Calculated properties

SrPtSb (P-6m2)
functional: PBE
density of electronic states g(E) within roughly 0.2 eV on either side of the Fermi level: 0.487 states/eV per atom
average electron speed at the Fermi level: 6.123 10⁵ m/s

Sn3SeTe2 (C2/m, monoclinic), +1.6% uniaxial strain along [010]
functional: PBEsol
strain energy: 1.228 meV per atom
longitudinal stress in uniaxial tension (+) or compression (−): 0.839 GPa

FeCo2Si (Fm-3m)
functional: PBE
total magnetic moment per atom: 1.36 Bohr magnetons per atom
experimental value: saturation moment per atom = 1.492 μB (L2_1 Heusler, 5 K, SQUID magnetometry)

Nb2SSe2Te (P3m1), +1% biaxial strain in the (0001) plane
functional: PBE+D3(BJ)
mean atomic volume: 21.9 A^3/atom

InSbTe3, two-dimensional structure, +2% uniaxial strain along a shortest lattice vector
functional: PBE
strain energy: 0.683 meV per atom
uniaxial stress (tension positive): 0.469 N/m

ScLuO3 (R-3c, rhombohedral)
functional: r2SCAN
remark: doubtful: it includes the strain energy of another functional's geometry
formation energy: -3.72 eV per atom

InAl2As3 (P3m1), +2.4% uniaxial strain along [0001]
functional: GW (G₀W₀@PBE)
theoretical energy band gap: 1.09 eV

SrMnSi2 (I4/mmm, tetragonal), at 4 GPa
functional: PBE
lattice parameter along the a axis: 3.751 Å
c: 22.80 Å
ρ: 4.114 g/cm^3
mean nearest-neighbour distance: 2.611 Å
smallest first-neighbour distance of strontium: 3.140 Å
longest center-to-vertex distance in the Sr coordination polyhedron: 3.751 Å

Ni2ZnGe (Fm-3m)
functional: PBEsol
density of electronic states g(E) within roughly 0.2 eV on either side of the Fermi level: 0.472 states/eV per atom
average electron speed at the Fermi level: 6.420 10⁵ m/s
Voigt–Reuss–Hill shear modulus: 40.63 GPa
E_Hill: 113.2 GPa
C11: 192.4 GPa
C12: 166.9 GPa

aluminum niobate (P-4m2, tetragonal), at 20 GPa
functional: PBEsol
relative volume change: -8.118 %

TaNbN2 (Pmm2, orthorhombic), +2% biaxial strain in the (010) plane, other dimensions held
functional: PET-OMat-S (machine-learned potential)
strain energy: 22.24 meV per atom
mean in-plane stress σ_∥ (positive = tensile): 15.26 GPa

MnSiSb2 (P3m1, trigonal), -1.5% biaxial strain in the (0001) plane
functional: LDA
lattice strain perpendicular to the (0001) planes: 0.933 %

PdNi3Ge2Si2 (Pm), -1.5% biaxial strain in the (001) plane
functional: PET-OMat-S (machine-learned potential)
mean atomic volume: 13.5 A^3/atom

Sn3GeO8 (P2, monoclinic), +2% uniaxial strain along [010]
functional: rSCAN
mean atomic volume: 11.2 A^3/atom

Ti2PtPdSi4 (Pm, monoclinic)
functional: r2SCAN
mean atomic volume: 14.7 A^3/atom

CuRh2Se4 (Fd-3m), +1.6% biaxial strain in the (001) plane
functional: MACE-MPA-0 (machine-learned potential)
mean atomic volume: 20.5 A^3/atom

SiC (P-6m2)
functional: PET-MAD-S 1.6 (machine-learned potential)
mean atomic volume: 8.7 A^3/atom
experimental value: SiC (R3m): volume = 10.33 Å³/atom (diffraction)

m-hafnium oxide, +2.4% biaxial strain in the (001) plane
functional: r2SCAN
electron effective mass: 1.45 m_e

Rb2KAlF6 (Fm-3m, cubic)
functional: HSEsol
theoretical lowest direct band-gap energy E_dir: 8.801 eV

ZrTi2CrC4 (C2/m, monoclinic), +1% biaxial strain in the (001) plane, other dimensions held
functional: PBEsol
total magnetic moment per atom: 0.16 Bohr magnetons per atom

RbLaMnO3 (C2/m)
functional: PBE+U
total magnetic moment per atom: 0.00 Bohr magnetons per atom

Cu5NiSn2 (Amm2), -2% biaxial strain in the (010) plane
functional: LDA
density of electronic states g(E) within roughly 0.2 eV on either side of the Fermi level: 0.374 states/eV per atom
mean in-plane stress σ_∥ (positive = tensile): -3.821 GPa

HfSnS4 (P3m1, trigonal), +2% biaxial strain in the (0001) plane, other dimensions held
functional: LDA
theoretical lowest direct band-gap energy E_dir: 1.526 eV

In2Ga2P3As (R3m, rhombohedral), +3% biaxial strain in the (0001) plane, other dimensions held
functional: PBEsol
mean nearest-neighbour distance: 2.475 Å
smallest first-neighbour distance of arsenic: 2.466 Å
longest center-to-vertex distance in the As coordination polyhedron: 2.598 Å

HfZrSnSe6 (P3m1, trigonal)
functional: GW (G₀W₀@PBE)
theoretical energy band gap: 1.08 eV

brownmillerite Sr2In2O5 (Ima2)
functional: optB88-vdW
theoretical energy band gap: 1.13 eV

HfZr2TiO8 (Pm), +2.4% biaxial strain in the (001) plane
functional: WC
theoretical lowest direct band-gap energy E_dir: 3.088 eV

BiSb5Te9, sheet, +2% uniaxial strain along a shortest lattice vector, other dimensions held
functional: PBE
electron effective mass: 0.09 m_e

half-Heusler yttrium platinum bismuthide, -3% biaxial strain in the (111) plane
functional: PBEsol
theoretical energy band gap: 0.00 eV

Zn4SbB3O10 (Cm, monoclinic)
functional: PBE+D3
theoretical lowest direct band-gap energy E_dir: 3.031 eV

K2Mn2O3 (P21/c), -0.75% biaxial strain in the (100) plane
functional: PBE
mean atomic volume: 16.5 A^3/atom

ZnHgSeTe (R3m, rhombohedral)
functional: SevenNet-0 (machine-learned potential)
frequency of the lowest Γ-point optical mode (negative values denote imaginary frequencies): 34.13 1/cm